Q: What does PBE give for monoclinic intermetallic Ir2CoAl3 in C2/m (ε_[010] = +1.2%, uniaxial)?
A: The net moment is 0.02 μB per atom.

Q: What does HSE06 give for Ge2VSbTe5 in P3m1 (-2.25% biaxial strain in the (0001) plane) (remark: doubtful: the run may have ended in a false, metastable or unconverged electronic or spin state)?
A: The net moment is 0.24 μB per atom.

Task: estimate the PBEsol result for NiFe in C2/m (-1.5% biaxial strain in the (001) plane).
Answer: net moment 1.56 μB per atom
Experiment gives unstrained NiFe (alloy, Fm-3m) a saturation moment per atom of 1.64 μB (magnetic induction).

Task: estimate the LDA result for CaCu5-type LaNi5 in P6/mmm.
Answer: net moment 0.20 μB per atom

Task: estimate the LDA result for a two-dimensional (2D) nanosheet of CrPS4.
Answer: net moment 0.50 μB per atom

Q: What does PBE give for orthorhombic hafnium zirconium vanadium nitride HfZr2VN4 in Pmm2 (ε_[010] = +1.2%, uniaxial)?
A: The net moment is 0.18 μB per atom.

Task: estimate the PBEsol result for tetragonal intermetallic NbCoAl2 in P4/mmm ((110)-layered antiferromagnetic order).
Answer: net moment 0.00 μB per atom

Q: What does r2SCAN give for FeCr2O4 in Fd-3m?
A: The net moment is 0.29 μB per atom.
Experiment gives it a saturation moment per atom of 0.12 μB (spinel, 4 K).

Q: What does r2SCAN give for cubic intermetallic Co4TiAl3 in Im-3m?
A: The net moment is 0.12 μB per atom.

Q: What does PBE give for CdMnSeTe in Cm (+1.5% uniaxial strain along [100])?
A: The net moment is 0.00 μB per atom.

Task: estimate the PW91 result for a two-dimensional (2D) nanosheet of lead chromium telluride PbCrTe3.
Answer: net moment 0.57 μB per atom

Q: What does PBEsol give for orthorhombic lithium iron nitride Li3FeN2 in Ibam (ε_[010] = +1.2%, uniaxial)?
A: The net moment is 0.13 μB per atom.

Task: estimate the PBEsol result for cubic Cr4CN3 in Pm-3m (at p = 7.5 GPa).
Answer: net moment 0.73 μB per atom

Q: What does r2SCAN give for MnCoPd3Ni3 in P-4m2?
A: The net moment is 1.15 μB per atom.

Q: What does LDA give for rhombohedral cadmium manganese telluride CdMnTe2 in R3m (remark: not the ground state)?
A: The net moment is 1.25 μB per atom.

Q: What does PBE+U give for orthorhombic tin chromium oxide SnCr2O4 in Ama2?
A: The net moment is 0.86 μB per atom.

Task: estimate the PBE+SOC result for Ni in Fm-3m.
Answer: net moment 0.64 μB per atom
In the lab, it shows a saturation moment per atom of 0.604 μB (fcc, 0 K).

Q: What does r2SCAN give for cobalt blue (CoAl2O4) (lattice fixed to that of CoNi2O4)?
A: The net moment is 0.43 μB per atom.

Task: estimate the r2SCAN result for Ca6Y2Cr4O15 in C2.
Answer: net moment 0.00 μB per atom

Q: What does LDA give for TiVO4 in I-4m2 (-2% biaxial strain in the (110) plane)?
A: The net moment is 0.15 μB per atom.

Q: What does PBE give for monoclinic nickel tin niobium oxide NiSnNb2O8 in C2/m?
A: The net moment is 0.17 μB per atom.

Q: What does r2SCAN give for hexagonal intermetallic NiPt in P-6m2?
A: The net moment is 0.58 μB per atom.
In the lab, Ni0.5Pt0.5 (alloy, Fm-3m) shows a saturation moment per atom of 0.22 μB (average moment per atom).

Q: What does r2SCAN give for orthorhombic LaCoO2Te in Pmm2?
A: The net moment is 0.56 μB per atom.

Q: What does PBEsol give for C14 HfFe2 (lattice fixed to that of TiFe2)?
A: The net moment is 0.33 μB per atom.
In the lab, unstrained HfFe2 (Fd-3m) shows a net moment of 1.12 μB/atom (at 4.2 K).